{"compound": "Mg2Mo3O8", "space_group": "P3m1", "method": "r2SCAN", "calculated energy band gap [eV]": 1.91}
{"compound": "NdAg5As2", "space_group": "P4/nmm", "method": "r2SCAN", "remark": "4f levels left out", "calculated energy band gap [eV]": 0.00}
{"compound": "AsO2Cl3", "space_group": "Cc", "method": "r2SCAN+D4", "calculated energy band gap [eV]": 3.00}
{"compound": "CdGe2O5", "space_group": "P-1", "method": "HSE06", "calculated energy band gap [eV]": 3.60}
{"compound": "La2MgCoO6", "space_group": "P21/c", "method": "r2SCAN+U", "calculated energy band gap [eV]": 0.71}
{"compound": "BaCu2TiSe4", "space_group": "P2/c", "method": "HSEsol", "calculated energy band gap [eV]": 1.76}
{"compound": "KAg2TaS4", "space_group": "Ama2", "method": "HSE06", "calculated energy band gap [eV]": 2.98}
{"compound": "Cs4Au3F", "space_group": "I-4m2", "method": "HSE06", "calculated energy band gap [eV]": 1.80}
{"compound": "K6AsI3", "space_group": "P-3m1", "method": "PBE", "calculated energy band gap [eV]": 0.39}
{"compound": "V3O4", "space_group": "Fdd2", "method": "r2SCAN+U", "calculated energy band gap [eV]": 0.00}
{"compound": "MoN2Br2", "space_group": "C2/m", "method": "rev-vdW-DF2", "calculated energy band gap [eV]": 0.00}
{"compound": "Li4Ti3O8", "space_group": "C2", "method": "HSE06", "calculated energy band gap [eV]": 4.10}
{"compound": "trisodium borate (Na3BO3)", "space_group": "P-62m", "method": "QSGW", "calculated energy band gap [eV]": 8.72}
{"compound": "cotunnite-type lead dibromide", "space_group": "Pnma", "method": "HSE06 with spin-orbit coupling", "calculated energy band gap [eV]": 3.41, "measured": "optical gap = 3.93 eV (8 K, two-photon excitation spectroscopy)"}
{"compound": "CdIr3Sb3S5", "space_group": "R3", "method": "HSE06", "calculated energy band gap [eV]": 0.00}
{"compound": "Na3Cu2(PO4)3", "space_group": "C2/c", "method": "r2SCAN", "calculated energy band gap [eV]": 0.93}
{"compound": "barium samarium niobate (Ba2SmNbO6)", "space_group": "Fm-3m", "method": "r2SCAN", "remark": "4f levels left out", "calculated energy band gap [eV]": 3.51}
{"compound": "Cs2InSbI6", "space_group": "Fm-3m", "method": "HSE06", "calculated energy band gap [eV]": 0.00}
{"compound": "Ba2PdTiO5", "space_group": "Pmm2", "method": "HSE06", "calculated energy band gap [eV]": 1.49}
{"compound": "Rb2PdC2", "space_group": "P-3m1", "method": "HSE06", "calculated energy band gap [eV]": 2.42, "measured": "optical gap = 2.77 eV (at the absorption edge's inflection point, at an unstated temperature, by diffuse reflectance, on a powder)"}
{"compound": "PH3", "space_group": "P213", "method": "HSE06", "calculated energy band gap [eV]": 5.47}
{"compound": "spinel Mn ferrite", "method": "HSE06", "calculated energy band gap [eV]": 1.64, "measured": "MnFe2O4 (Fd-3m): optical gap = 1.5 eV (nanostructure, 6 nm, diffuse reflectance)"}
{"compound": "Cu2MgSiTe4", "space_group": "I-42m", "method": "HSE06 with spin-orbit coupling", "calculated energy band gap [eV]": 1.45}
{"compound": "Ag2In2GeS6", "space_group": "Cc", "method": "G0W0 with spin-orbit coupling", "calculated energy band gap [eV]": 2.19, "measured": "band gap = 2.3 eV (monoclinic)"}
{"compound": "GaCrSe2", "space_group": "R-3m", "method": "r2SCAN+rVV10", "calculated energy band gap [eV]": 0.00}
{"compound": "In4Hf3O12", "space_group": "P-1", "method": "HSE06", "calculated energy band gap [eV]": 4.28}
{"compound": "CaMgRhH5", "space_group": "Imm2", "method": "HSE06", "calculated energy band gap [eV]": 1.35}
{"compound": "zabuyelite (Li2CO3)", "space_group": "C2/c", "method": "HSE06", "calculated energy band gap [eV]": 7.19, "measured": "optical gap = 7.5 eV (roughly, between 7.1 and 7.6 eV by the onset's assumed shape, at 295 K, by reflection electron energy loss spectroscopy)"}
{"compound": "manganese trifluoride (MnF3)", "space_group": "C2/m", "method": "r2SCANh", "calculated energy band gap [eV]": 3.28}
{"compound": "Sc2PtAl3", "space_group": "P6_3/mmc", "method": "r2SCAN", "calculated energy band gap [eV]": 0.00}
{"compound": "KLuCo2O5", "space_group": "P4/mmm", "method": "r2SCAN+U", "calculated energy band gap [eV]": 0.74}
{"compound": "NaInSe2", "space_group": "R-3m", "method": "HSE06 with spin-orbit coupling", "calculated energy band gap [eV]": 1.81}